1. monoclinic GaCd2AgSe4 (Pm): r2SCAN+rVV10 (remark: has imaginary modes; without LO-TO splitting) highest zone-center phonon 258 cm-1
2. Rb2NiF6 (Fm-3m): r2SCAN+U (remark: without LO-TO splitting) highest zone-center phonon 646 cm-1
3. monoclinic ScZn2AsO6 (C2/c): DFT-r2SCAN (remark: without LO-TO splitting) highest zone-center phonon 729 cm-1
4. SnHf2C MAX phase: DFT-r2SCAN (remark: without LO-TO splitting) highest zone-center phonon 583 cm-1
5. tetragonal Ca2Sr2As2O (I4/mmm): r2SCAN+rVV10 (remark: without LO-TO splitting) highest zone-center phonon 389 cm-1
6. alpha-MnS (Fm-3m): DFT-r2SCAN (remark: without LO-TO splitting) highest zone-center phonon 206 cm-1 [observed: highest zone-centre phonon 185 cm⁻¹ (rock salt, infrared reflectance)]
7. orthorhombic Ga4CO4 (Cmc21): DFT-r2SCAN (remark: without LO-TO splitting) highest zone-center phonon 807 cm-1
8. orthorhombic MgEuF4 (Cmcm): DFT-r2SCAN (remark: has imaginary modes; without LO-TO splitting) highest zone-center phonon 610 cm-1
9. orthorhombic ZnCaO2 (Pna21): DFT-r2SCAN (remark: without LO-TO splitting) highest zone-center phonon 563 cm-1
10. rhombohedral TbTlSe2 (R-3m): r2SCAN+rVV10 (remark: without LO-TO splitting) highest zone-center phonon 166 cm-1
11. LiTbO2 (Pnma): DFT-r2SCAN (remark: without LO-TO splitting) highest zone-center phonon 677 cm-1
12. HfNb2C3 (P-3m1): DFT-r2SCAN (remark: without LO-TO splitting) highest zone-center phonon 638 cm-1
13. trigonal PtPdBa2O6 (P-3m1): DFT-r2SCAN (remark: has imaginary modes; without LO-TO splitting) highest zone-center phonon 603 cm-1
14. orthorhombic LiRbBr2 (Cmcm): r2SCAN+rVV10 (remark: has imaginary modes; without LO-TO splitting) highest zone-center phonon 360 cm-1
15. FrTl4Cl5 (Immm): r2SCAN+rVV10 (remark: has imaginary modes; without LO-TO splitting) highest zone-center phonon 177 cm-1
16. tetragonal MoMnSr2O6 (I4/m): r2SCAN+U (remark: without LO-TO splitting) highest zone-center phonon 754 cm-1
17. cubic ZnN2O6 (Pa-3): DFT-r2SCAN (remark: without LO-TO splitting) highest zone-center phonon 1475 cm-1
18. tetragonal Mn2CsP2 (I4/mmm): DFT-r2SCAN (remark: has imaginary modes; without LO-TO splitting) highest zone-center phonon 327 cm-1
19. hexagonal InScS2 (P63/mmc): DFT-r2SCAN (remark: without LO-TO splitting) highest zone-center phonon 367 cm-1
20. cubic Pt4Cu3CaO12 (Im-3): DFT-r2SCAN (remark: has imaginary modes; without LO-TO splitting) highest zone-center phonon 654 cm-1
21. RbAuH4 (C2/c): DFT-r2SCAN (remark: without LO-TO splitting) highest zone-center phonon 2149 cm-1
22. SrCl2·6H2O (P321): r2SCAN+rVV10 (remark: without LO-TO splitting) highest zone-center phonon 3666 cm-1
23. cubic CuBi3Ba4O12 (Im-3m): DFT-r2SCAN (remark: has imaginary modes; without LO-TO splitting) highest zone-center phonon 576 cm-1
24. CaVSi2O7 (C2): r2SCAN+U (remark: without LO-TO splitting) highest zone-center phonon 989 cm-1